Task: estimate the r2SCAN+rVV10 result for Cu2HfSe2Te (110) (#12) (slab thickness = 11.5 Å).
Answer: ionisation energy 5.5 eV

Task: estimate the DFT-r2SCAN result for the F_C defect (next to 3 Hf and 3 Zr) in Hf2Zr3C2N3 (#160) (site fraction 1/8).
Answer: density of states within about 0.4 eV of the Fermi energy 0.276 states/eV per atom

Q: What does TPSS give for Al3PAs2 (#36)?
A: The calculated energy gap is 1.9 eV.

Q: What does LAK give for the neutral Al_Ag defect in Ti2AgAl3 (#156) (24-atom cell, chemical potentials of the pure elements) (remark: doubtful: it includes the strain energy of another functional's geometry)?
A: The ΔEf is 0.1 eV.

Q: What does TASK give for Sr3In2P4 (Pnnm)?
A: The calculated energy gap is 1.6 eV.

Task: estimate the r2SCAN+SOC result for the neutral C_i defect in Ca3Ga4Al2 (#12) (27-atom cell, chemical potentials of the pure elements) (remark: doubtful: it includes the strain energy of another functional's geometry).
Answer: ΔEf 1.6 eV

Q: What does DFT-r2SCAN give for the neutral Pd_Nb defect (site 2 of 4) in Nb4IrPd3Si4 (#6) (24 atoms per supercell)?
A: The mean radial shift ⟨Δr⟩ of the defect's first neighbours (negative if inward) is -0.001 Å and the maximum host-atom displacement is 0.079 Å.

Q: What does DFT-HSE06 give for a free-standing 2D crystal of ZrSnS4 (#31) (2 monolayers)?
A: The calculated minimum direct energy gap is 1.733 eV and the directionally averaged hole effective mass (harmonic mean) is 0.360 m_0.

Q: What does DFT-PBEsol give for LiSiGeAs3 (#9)?
A: The vL (polycrystal) is 4.395 km/s, the speed of sound (shear waves, polycrystal) is 2.343 km/s and the Debye temperature ΘD from the average sound velocity is 277.9 K.

Task: estimate the DFT-PBEsol result for a (001) surface slab of YFe4Sn6 (~9 Å thick, indexed on the ordered crystal's axes, outermost Sn replaced by Pb).
Answer: average nearest-neighbor distance 2.567 Å, thickness between the outermost atoms 9.553 Å and distance from a substituted site to the nearest host atom in the film 2.828 Å

Q: What does DFT-r2SCAN give for NiFe2Se4 (001) (#12) (slab thickness = 5.2 Å) (remark: doubtful: it includes the strain energy of another functional's geometry)?
A: The E_surf is 0.7 J m-2.

Task: estimate the DFT (LDA) result for the Ge_Al defect in Ca2Al2Se5 (#164) (site fraction 1/8) (remark: doubtful: the moment doesn't fit the electron count, so bands are partly filled on this k-mesh).
Answer: total spin moment per cell 0.556 μ_B and highest spin moment of any atom 0.126 μ_B

Q: What does rev-vdW-DF2 give for NbAu2 (11-20) (#191) (slab thickness = 6.9 Å)?
A: The density of states within about 0.2 eV of the Fermi energy is 1.026 states/eV per atom.

Q: What does DFT-PBEsol give for YNi2Ga (P63/mmc)?
A: The calculated energy gap is 0.0 eV.

Task: estimate the SCAN+rVV10 result for Ag3Zn3Al2 (010) (#12) (slab thickness = 11.4 Å).
Answer: calculated energy gap 0.0 eV

Q: What does BEEF-vdW give for the Nb_Ge defect in chalcopyrite cadmium germanium phosphide (#122) (site fraction 1/8) (remark: doubtful)?
A: The calculated largest energy gap near the Fermi level is 0.512 eV.
In experiments on undoped CdGeP2 (I-42d), the band gap is 1.8 eV.

Task: estimate the DFT-HSE06 result for tantalum dioxide (001) (#14) (slab thickness = 10.1 Å) (remark: doubtful: it includes the strain energy of another functional's geometry).
Answer: E_surf 0.9 J m-2

Q: What does DFT-r2SCAN give for TiV7 (#166)?
A: The density of states within about 0.4 eV of the Fermi energy is 1.640 states/eV per atom.

Q: What does PBEsol+DMFT give for YRhPO (100) (#129) (slab thickness = 7.8 Å)?
A: The largest lasting magnetic moment of any d shell in the paramagnetic regime is 0.045 μ_B, the largest instantaneous d-electron local moment is 1.201 μ_B and the QP mass enhancement is 1.067.

Q: What does WC give for Ti4MoN4 (101) (#87) (slab thickness = 10.7 Å) (remark: doubtful: it includes the strain energy of another functional's geometry)?
A: The E_surf is 2.8 J m-2.

Q: What does DFT-r2SCAN give for the (001) surface of Pt5Cu6Zn (Immm) (5.7 Å film)?
A: The average nearest-neighbor distance is 2.584 Å, the slab thickness between the outermost nuclei is 3.745 Å and the shortest interatomic distance is 2.562 Å.

Q: What does DFT-HSE06 give for the Mg_Hf defect in hafnium diboride (#164) (site fraction 1/18)?
A: The ΔE_sub is 3.0 eV.

Task: estimate the DFT-PBEsol result for CaF2-type nickel disilicide.
Answer: density of states within about 0.4 eV of the Fermi energy 0.292 states/eV per atom

Q: What does DFT-r2SCAN give for a (001) film of Zr3NbBi (about 11 Å thick (on the ordered crystal's own axes))?
A: The E_vac − EF is 4.0 eV.

Q: What does DFT-PBEsol give for the neutral V_Al defect in ordered Ga0.75Al0.25P (#2) (32 atoms per supercell) (remark: doubtful: the moment doesn't fit the electron count, so bands are partly filled on this k-mesh)?
A: The total spin moment per cell is 0.556 μ_B and the highest spin moment of any atom is 0.080 μ_B.

Q: What does HISS give for the neutral V_Ga defect (site 1 of 5) in ordered Ga0.625Al0.375P (#8) (32 atoms per supercell) (remark: doubtful: the moment doesn't fit the electron count, so bands are partly filled on this k-mesh)?
A: The calculated largest energy gap near the Fermi level is 1.121 eV, the calculated gap between the highest occupied and lowest unoccupied levels is 0.000 eV, the total spin moment per cell is 1.5 μ_B and the highest spin moment of any atom is 0.438 μ_B.

Q: What does DFT-PBEsol give for Ca2CdAsBi (Cmc21) (remark: doubtful: the gap is so narrow that the bands may be inverted)?
A: The effective mass of electrons is 0.06 m_0.

Q: What does DFT-HSE06 give for the W_Sn defect in strontium orthostannate (#138) (site fraction 1/4)?
A: The cell length a is 5.761 Å, the cell parameter along the c axis is 12.43 Å, the average distance from the dopant site to its 6 nearest neighbors is 2.034 Å and the relative change in volume per atom is -0.618 %.

Q: What does r2SCAN+SOC give for the (110) surface of MgScZr2 (P4mm) (11.1 Å film) (remark: doubtful: it includes the strain energy of another functional's geometry)?
A: The E_surf is 1.4 J m-2.

Q: What does DFT-r2SCAN give for the Pd_Ni defect in Zr2Pt3NiSi4 (#115) (site fraction 1/4)?
A: The cell length a is 3.851 Å, the cell parameter along the c axis is 10.59 Å, the average distance from the dopant site to its 4 nearest neighbors is 2.469 Å and the relative change in volume per atom is 0.863 %.

Q: What does PET-OMAD-S (machine-learned potential) give for a neutral Cu-on-Pd antisite (next to 11 Cu and 1 Pd) in Pd3Cu13 (Amm2) (32-atom cell, Pd-rich)?
A: The ΔEf is 0.4 eV.

Q: What does rev-vdW-DF2 give for In2ZrBr6 (#148)?
A: The calculated energy gap is 2.1 eV.